DFT results

According to PBE, K6NbPSe8 (space group R3) has a volume of 33.2 Å³ per atom.
As measured, unstrained AgCsF3 (I4/mcm) has a volume of 17.94 Å³/atom (diffraction). At the PBE level, tetragonal AgCsF₃ (space group I4/mcm, tetragonal) ((100) in-plane biaxial strain of -2.4%) shows a volume of 18.5 Å³ per atom.
According to PBEsol, rhombohedral vanadium(III) oxyfluoride (VOF) (space group R3̄, rhombohedral) has a volume of 10.6 Å³ per atom.
At the PBE level, Cu4SiCO6 (space group C2) (at 8 GPa) shows a volume of 12.7 Å³ per atom.
According to r²SCAN, monoclinic MoZrSi₄ (space group P2, monoclinic) has a volume of 14.9 Å³ per atom.
According to PBE, rhombohedral ordered Hf₀.₆Ti₀.₄N (space group R3̄m, rhombohedral) (uniaxial [0001] strain of -2%) has a volume of 10.8 Å³ per atom.
According to MACE-MPA-0 (machine-learned potential), trigonal In₂NP (space group P3m1, trigonal) has a volume of 20.6 Å³ per atom.
At the r²SCAN level, tetragonal Mg₃Pb₃S₂Se₄ (space group P4mm, tetragonal) shows a volume of 24.7 Å³ per atom.
According to LDA, Cd2SnGeAs4 (space group Aem2) has a volume of 25.9 Å³ per atom.
According to rev-vdW-DF2, CrTaS4 (space group P-6m2) (+1.5% biaxial strain in the (0001) plane) has a volume of 18.2 Å³ per atom.
According to PBEsol, tetragonal ordered Ge₀.₅Si₂.₅N₄ (space group I4̄, tetragonal) ((110) in-plane biaxial strain of +2%) has a volume of 10.2 Å³ per atom.
At the PBE+D3(BJ) level, monoclinic AlB₇N₈ (space group Cm, monoclinic) (at p = 2 GPa) shows a volume of 8.9 Å³ per atom.